Simulation summary

GGA-PBEsol gives delafossite ScCuO₂ [R3̄m] a shear modulus (Hill average) of 46.27 GPa, a Young's modulus (Hill average) of 125.8 GPa, an elastic constant C11 of 217.6 GPa, an elastic constant C12 of 72.16 GPa and an elastic constant C13 of 108.8 GPa.
PBE0@PBE gives cubic BaF2 [Fm-3m] a calculated band gap of 9.73 eV. As measured, it has a band gap of 10.5 eV.
GGA-PBEsol predicts that wurtzite GeC [P63mc] (at 3 GPa) has a lattice constant a of 3.212 Å, a lattice constant c of 5.285 Å, a density of 5.953 g/cm³, a mean distance to the nearest neighbour of 1.969 Å, a shortest distance from C to its first shell of neighbours of 1.969 Å and a longest distance from C to its first shell of neighbours of 1.980 Å.
HSE06@PBE predicts that GaBNP [P3m1] has a calculated band gap of 1.36 eV.
LDA predicts that MgZnS₂ [P4̄m2] (remark: doubtful: it includes the strain energy of another functional's geometry) has an energy of mixing from ZnS and MgS in the F-43m structure of 16.67 meV/atom.
r²SCAN predicts that TiTaGe2 [P4/mmm] has a lowest optical phonon at the zone centre (negative if imaginary) of 71.40 cm⁻¹, a resistivity from phonons at 300 K (in the basal plane) of 47.51 μΩ cm, a resistivity from phonons at 300 K (along c) of 40.48 μΩ cm, an electron-phonon coupling constant λ of 0.638 and an electrons' mean free path at 300 K of 2.977 nm.
GLLB-SC gives CdZnSe₂ [P4̄m2] a calculated smallest direct gap of 1.642 eV. Measurements on CdZnSe2 (alloy, F-43m) find a band gap of 2.1 eV (experimental value quoted from Adachi's 2009 compilation).
r²SCAN+D3(BJ) gives Pd₂CuIn [P6̄m2] a formation energy of -0.16 eV/atom.
GGA-PBEsol gives PbFCl-type CaFCl (-1.5% (001) biaxial strain) a volume of 16.5 Å³/atom. Measurements on unstrained CaFCl (P4/nmm) find a volume of 17.23 Å³/atom (diffraction).
PET-MAD-S 1.6+D3(BJ) (machine-learned potential) gives Cs₂GeH₆ [Fm3̄m] (remark: without LO-TO splitting) a highest zone-center phonon frequency of 1803 cm-1.
r²SCAN gives lutetium diboride (LuB₂) [P6/mmm] (in the unit cell of MgB₂) a phonon-limited resistivity at 300 K of 6.7 μΩ cm.
GGA-PBEsol predicts that B₂PSb [R3m] (uniaxially strained by -3% along [0001]) has a longitudinal speed of sound in a polycrystal of 7.567 km/s, a transverse speed of sound in a polycrystal of 4.700 km/s and an elastic Debye temperature of 635.5 K.
PET-OMAD-S (machine-learned potential) predicts that Hf₄SiGe₃S₄ [I4̄2m] has a volume of 16.7 Å³/atom.
r²SCAN predicts that AuPd₂Sn [P6̄m2] has a density of states within about 0.2 eV of the Fermi level of 0.302 states/eV per atom, a mean Fermi velocity of 7.122 10⁵ m/s, a Drude plasma energy (mean over directions) of 5.021 eV, a Drude plasma energy (in the basal plane) of 4.661 eV, a Drude plasma energy (along c) of 5.674 eV and a resistivity times mean free path, ρλ (mean over directions) of 16.25 10⁻¹⁶ Ω m².
GGA-PBEsol predicts that NiWMoAl [F-43m] has a density of states within about 0.2 eV of the Fermi level of 0.843 states/eV per atom, a mean Fermi velocity of 3.063 10⁵ m/s, a shear modulus (Hill average) of 50.47 GPa, a Young's modulus (Hill average) of 140.8 GPa, an elastic constant C11 of 256.1 GPa and an elastic constant C12 of 206.0 GPa.
GGA-PBEsol predicts that Ca₂ZnN₂ [I4/mmm] (+1.6% (001) biaxial strain) has a hole mass (harmonic mean over directions) of 0.765 m_e, an energy relative to the unstrained cell of 4.035 meV/atom and a mean in-plane stress, positive in tension of 2.618 GPa.
r²SCAN predicts that BaSrPd4As4 [Cmmm] (remark: doubtful: it includes the strain energy of another functional's geometry) has an energy of mixing from SrPd2As2 and BaPd2As2 in the I4/mmm structure of 4.517 meV/atom.
GGA-PBEsol gives Sr₂PdO₃ [Immm] an elastic Debye temperature of 430.3 K.
GGA-PBEsol predicts that vanadium(III) nitride (VN) [P6̄2m] has a density of states within about 0.2 eV of the Fermi level of 0.278 states/eV per atom, a Drude plasma energy (mean over directions) of 3.124 eV, a Drude plasma energy (in the basal plane) of 3.254 eV, a Drude plasma energy (along c) of 2.845 eV, a resistivity times mean free path, ρλ (mean over directions) of 18.78 10⁻¹⁶ Ω m² and a resistivity times mean free path, ρλ (in the basal plane) of 17.08 10⁻¹⁶ Ω m². In the lab, VN (Fm-3m) shows a plasma energy of 6.4 eV (film, 300 nm, spectroscopic ellipsometry) and a plasma energy of 8.04 eV (film, 295 K, Drude-Lorentz fit to published optical spectra).
GGA-PBEsol predicts that CdAlGaS₄ [I4̄] (remark: doubtful) has a mean distance to the nearest neighbour of 2.303 Å, a lattice constant c of 10.12 Å and a mean distance from Ga to its 4 nearest neighbours of 2.284 Å.
r²SCAN gives alpha-ditantalum carbide [P3̄m1] (-3.6% biaxial strain in (0001), no Poisson relaxation) (remark: doubtful) a mean Fermi velocity of 4.494 10⁵ m/s.
GGA-PBEsol predicts that molybdenum diboride (MoB₂) [P6₃/mmc] (remark: without LO-TO splitting) has a highest zone-center phonon frequency of 771 cm-1.
PBEsol on HSE06 bands + SOC predicts that Zn₂SSe [P4̄m2] has an electron mobility at 300 K (mean over directions) of 544.6 cm²/(V s), an electron mobility at 300 K (in the basal plane) of 543.4 cm²/(V s), an electron mobility at 300 K (along c) of 547.1 cm²/(V s), an electron mobility at 300 K (in the strained plane, on average) of 543.4 cm²/(V s), an electron mobility at 300 K (normal to the strained plane) of 547.1 cm²/(V s) and a hole mobility at 300 K (mean over directions) of 70.46 cm²/(V s).
LDA gives elemental silicon (Si) a bulk modulus of 97 GPa. Experiment gives Si (Fd-3m) a bulk modulus of 99 GPa (experimental reference value).
GW (G₀W₀@PBEsol) gives MgZnO₂ [P4̄m2] a calculated smallest direct gap of 3.785 eV. Measurements on MgZnO2 (alloy, P63mc) find a band gap of 4.5 eV (film).
GGA-PBEsol gives In₂AlN₃ [I4̄m2] a hole mass (harmonic mean over directions) of 0.182 m_e, a shear modulus (Hill average) of 68.21 GPa, a Young's modulus (Hill average) of 178.6 GPa, an elastic constant C11 of 272.8 GPa and an elastic constant C12 of 64.50 GPa.
GGA-PBEsol gives Ti₂TaC₂N [P3̄m1] (in the unit cell of Hf₂TaC₂N) a mean distance to the nearest neighbour of 2.246 Å and a mean distance from the Ti site to its 6 nearest neighbours of 2.247 Å.
GGA-PBEsol gives In₃BN₄ [R3̄m] a lowest optical phonon at the zone centre (negative if imaginary) of -598.8 cm⁻¹.
HSE06@PBE gives lead monosulfide (PbS) [P6₃/mmc] a calculated band gap of 1.89 eV. Experimentally, PbS (phase not stated) has a band gap of 0.41 eV (bulk value).
r²SCAN gives LiAuSn [P6₃/mmc] a density of states within about 0.2 eV of the Fermi level of 0.262 states/eV per atom.
PET-OMAD-S (machine-learned potential) gives antifluorite dilithium sulfide [Fm3̄m] a volume of 15.0 Å³/atom. Measurements on Li2S (Fm-3m) find a volume of 15.62 Å³/atom (diffraction).
GGA-PBEsol gives elemental thallium (Tl) [P6₃/mmc] a density of states within about 0.2 eV of the Fermi level of 0.407 states/eV per atom, a mean Fermi velocity of 11.69 10⁵ m/s, a shear modulus (Hill average) of 6.28 GPa, a Young's modulus (Hill average) of 17.82 GPa, an elastic constant C11 of 40.47 GPa and an elastic constant C12 of 34.99 GPa. As measured, it has a shear modulus of 2.71 GPa, a Young's modulus of 7.85 GPa (hcp), a C11 of 41.9 GPa (α-Tl, hcp) and a C12 of 35.4 GPa (single crystal, 300 K).